Calculated properties

CuBe₆AlSe₈ (copper beryllium aluminum selenide) (P-42m) / HSE06 / mass density: 4.43 g/cc / energy relative to the most stable decomposition products: 23 meV atom⁻¹
red copper oxide (C2/m), element: Cu / harmonic phonons in HSE06 (as a correction to r2SCAN's) / HSE06 rms displacement of Cu along one axis at 0 K: 0.0507 Å / HSE06 rms displacement of Cu along one axis at 298 K: 0.127 Å
GeSeS (P-3m1) / r²SCAN / net magnetic moment μ: 0.0 μ_B/atom
In₈SnO₈ (indium tin oxide) (Fm-3m) / r²SCAN / hyperbolic bandwidth: 0.00 eV / lowest plasma energy ħω_p over all polarisations: 2.68 eV / second-highest principal plasma energy divided by the highest: 1 / localized surface plasmon resonance quality factor −ε1/ε2 at 633 nm: 0.00 / reflectance difference between polarizations at 633 nm: 0 points
cinnabar (mercury(II) sulfide), temperature: 900, bands: hse06, carriers: electrons, doping: 19 / strained cells' stresses (r2SCAN+rVV10) / longitudinal elastic stiffness given to AMSET: 44 GPa
Na2S5 (Pnma) / r2SCAN+rVV10 / net magnetic moment μ: 0.0 μ_B/atom
LiCuSb (lithium copper antimonide) (F-43m), (111) surface plane / PBEsol / specific surface energy: 0.8 J/m²
(310) Mg₄SiN₄ surface (Cmcm) / r²SCAN / specific surface energy: 1.1 J/m²
Ta₂SiTe₄ (P2₁/c) / r2SCAN+rVV10 / net magnetic moment μ: 0.0 μ_B/atom
intermetallic CaMg₅Au (Cmcm), spin-orbit: if heavy / Ziman's formula (on r2SCAN's electron-phonon coupling, with PBEsol's spin-orbit correction) / r2SCAN phonon-limited temperature coefficient of resistivity α at 300 K with any correction for spin-orbit coupling: 0.363 % per K
β-tricadmium tellurate / HSE06 / ΔEf: -1.1 eV per atom
CaV2O6 (I4mm), (110) surface / r²SCAN / specific surface energy: 0.4 J/m²
Nb₃V₂O₆ (niobium vanadium oxide) (P6₃/mcm) / r2SCAN+U, with independent particles / imaginary part of the film's refractive index at 365 nm: 1.78 / film refractive index at 365 nm: 2.82
Ge₃SiO₈ (P3₂21) / HSE06 / theoretical energy gap: 5.8 eV
Sb₄Si₃O₁₂ (C2) / r²SCAN / ΔEf: -2.1 eV per atom
NiPdO3 (R-3) / r²SCAN / shear modulus: 86 GPa / elastic modulus (E): 227 GPa
Th₂InN (thorium indium nitride) (P4/nmm) / r²SCAN / volume per atom: 26 Å³ per atom
zirconium disulphide (P-3m1) / HSE06 / theoretical Eg^dir: 2.36 eV
FeAlTiO₅ (iron aluminum titanium oxide) (Cmc2₁) / r2SCAN+U / shear modulus: 87 GPa / elastic modulus (E): 229 GPa
Na4Tl4Al6Si6O24BrF (P2) / HSE06 / largest eigenvalue of the κl tensor at 300 K (HSE06 + BTE): 1.02 W/m-K
GaAs₃ (gallium arsenide) (Pm), spin-restricted / r2SCAN+rVV10 / mass density: 5.14 g/cc / cohesive energy of the solid: 3.13 eV per atom / density of states at the Fermi level: 0.07 per eV per atom
intermetallic CsSnBi (Cmc2₁) / r²SCAN / max. principal κL (300 K, BTE, r2SCAN): 0.23 W/m-K
TmCuZnS3 (R3m) / HSE06 (remark: 4f levels left out) / theoretical energy gap: 2.2 eV
copper disulphide (P-42₁m) / rev-vdW-DF2 / volume per atom: 18 Å³ per atom [experimental value: CuS2 (P21): volume = 15.50 Å³/atom (293 K, diffraction)]